Crystal; Symmetry; measured; Method; Remark; Enthalpy of formation [eV/atom]
CdZnSSe; P3m1; -; DFT (LDA); -; -0.68
Li2CuSb; P63/mmc; -; DFT (LDA); -; -0.44
cubic antiperovskite Sr3PbO; -; -; DFT-PBE; -; -1.45
ZrWN; P3m1; -; DFT-PBE; -; -0.78
Pd2Ag3; P-3m1; -; DFT-PBEsol; -; 0.19
rock-salt BP; -; BP (F-43m): formation enthalpy = -0.598 eV per atom (give or take 0.024, from β-rhombohedral boron and white phosphorus, at 298 K, by fluorine combustion calorimetry); DFT-r2SCAN; -; 0.73
Al3BN2P2; P-4m2; -; DFT-PBEsol; -; -0.78
B3 AlSb; -; formation enthalpy = -50.2 kJ/mol (cubic, 298 K); PET-OMAD-S+D3(BJ) (machine-learned potential); -; -0.03
Pt2CuIn; P4/mmm; -; optB88-vdW; doubtful: it includes the strain energy of another functional's geometry; -0.31
Ta3HfC4; P4/mmm; -; DFT-PBEsol; -; -0.77
rock-salt PbS; -; formation enthalpy = -100 kJ/mol, or -0.518 eV/atom (298 K); DFT-r2SCAN; -; -0.68
TaWAl6; Cmmm; -; DFT-PBEsol; -; -0.21
Na2HgO2; I4/mmm; -; SevenNet-l3i5 (machine-learned potential); -; -1.07
TiWTaC; P-6m2; -; DFT-r2SCAN; -; -0.30
TiNbRu2; P4/mmm; -; PW91; doubtful: it includes the strain energy of another functional's geometry; -0.48
NbWCo6; P-6m2; -; DFT-r2SCAN; -; 0.04
RuGe2; I4/mmm; -; MACE-MPA-0 (machine-learned potential); -; -0.01
NbFeSb; F-43m; -; PET-OMat-S+D3(BJ) (machine-learned potential); -; -0.37
NbSiC2; P-4m2; -; DFT (LDA); doubtful: it includes the strain energy of another functional's geometry; 0.24
K2MgI4; I4/mmm; -; PET-MAD-S 1.6 (machine-learned potential); -; -1.60
M'-YTaO4; -; formation enthalpy = -2067 kJ/mol (M' monoclinic, powder, 298 K, oxide melt solution calorimetry with literature oxide enthalpies); rSCAN; doubtful: it includes the strain energy of another functional's geometry; -3.62
Ga3P2As; I-4m2; -; DFT-PBE; doubtful: it includes the strain energy of another functional's geometry; -0.37
BPSe4; I-4; -; DFT (LDA); -; -0.06
ZrWAl6; P4/mmm; -; SevenNet-l3i5 (machine-learned potential); -; -0.35
LiIr; P-6m2; -; DFT (LDA); -; -0.19
TiTa2Al; P4/mmm; -; DFT-PBE; -; -0.06
TaAs; P-62m; -; MACE-MPA-0 (machine-learned potential); -; 0.13
HfTaC2; P-6m2; -; optB88-vdW; -; -0.73
Li8Se3S; Pm-3m; -; DFT-PBEsol; -; -1.28
TiH2; P4_2/mnm; TiH2 (cubic, Fm-3m): formation enthalpy = -144 kJ/mol (298 K); PET-OMat-S (machine-learned potential); doubtful: it relaxed to a cell whose proportions differ from the given one's by over 8%; -0.28
ZrRuNiSi2; I-4m2; -; WC; doubtful: it includes the strain energy of another functional's geometry; -0.82
Ca2PI; R-3m; -; DFT-PBEsol; -; -1.51